Computed values

Crystal  Space group  System  experiment  Method  Remark  Computed band gap [eV]
K2PbSnI6  P4/mmm  -  -  HSE06@PBE  -  1.28
InAlSb2  P-4m2  +2% biaxial strain in the (110) plane  -  B3LYP  -  1.35
WTa2S6  Cm, #8  +2% biaxial strain parallel to (001), zero out-of-plane strain  -  PBE+D3(BJ)  -  0.00
Mg2SiGeO6  Cm, #8  +3.38% [010]/[100] shear strain  -  TPSS  -  3.59
TaNbS2Se2  P3m1, #156  +3% biaxial strain parallel to (0001), zero out-of-plane strain  -  DFT-r2SCAN  -  0.00
NaCl-type caesium iodide  -  biaxial ε∥ = +1.5%, (001) plane  unstrained CsI (Pm-3m): band gap = 6.2 eV  DFT-PBEsol  -  3.84
rock-salt SrS  Fm-3m  at 3 GPa  SrS (Fm-3m) at ambient pressure: band gap = 4.1 eV (298 K)  GW (G₀W₀@PBE)  -  3.94
Fe2CeDySi2  P4mm, #99  biaxial ε∥ = -0.5%, (001) plane  -  DFT-PBEsol  -  0.00
Ba2ZrTiO6  Fm-3m  at 10 GPa  Ba2ZrTiO6 (alloy, Pm-3m) at ambient pressure: band gap = 3.3 eV (diffuse reflectance)  DFT-HSE06  -  3.98
MnRu  Cmmm, #65  -  -  DFT-PBE  not the ground state  0.00
Ru2GaP  P21  -  -  DFT (LDA)  -  0.00
NiPt3Si4  Pmc21, #26  biaxial ε∥ = +0.75%, (001) plane  -  DFT-PBE  -  0.00
SnGaRu6  P-6m2, #187  in the Mn6GaSn lattice  -  DFT-r2SCAN  -  0.00
HgCd3S4  P3m1, #156  in the Cd3HgSe4 lattice  -  B3PW91  -  1.44
Sn2NiPtHf2  R3m, #160  biaxial ε∥ = +1.5%, (0001) plane  -  DFT-PBE  -  0.50
Mg3PAs  Pmm2, #25  biaxial ε∥ = +1%, (001) plane  -  PBE+D3  -  1.13